- Ni2Ge (P63/mmc), Zr substituting for Ni (14-fold site), 1 in 24: LDA (remark: doubtful: it includes the strain energy of another functional's geometry) substitution energy -0.14 eV
- HfNiPt2Si4 (Pm, #6), palladium substitutional on platinum (PdPt) (9-fold site), 1 in 8: HSE06 DOS near EF (about ±0.4 eV) 0.250 states/eV per atom
- AlGeLaO5 (C2/c, #15), hydrogen substitutional on oxygen (HO) (3-fold site), 1 in 20: SevenNet-0 (machine-learned potential) substitution energy 4.26 eV
- CuOSeY (P4/nmm, #129): r2SCAN+rVV10 calculated widest band gap in the vicinity of the Fermi level 1.805 eV, calculated HOMO-LUMO energy gap ΔEHL 1.805 eV [measured: band gap 2.58 eV (tetragonal layered LaCuOS-type, powder, diffuse reflectance)]
- (11-20)-oriented As2HfMg surface (R3m, #160), 3.8 Å film: HSE06 calculated bandgap energy 1.15 eV
- AgCa2 (Pnma, #62), neutral calcium self-interstitial (Ca_i), 24-atom cell: r2SCAN maximum change in position of a host atom 0.678 angstrom
- wurtzite indium mononitride: B1WC calculated widest band gap in the vicinity of the Fermi level 0.647 eV, calculated HOMO-LUMO energy gap ΔEHL 0.647 eV [measured: band gap 0.7 eV (photoluminescence)]
- Hf2SSe5Ta, 2D form: BEEF-vdW (remark: doubtful) DOS near EF (about ±0.4 eV) 0.398 states/eV per atom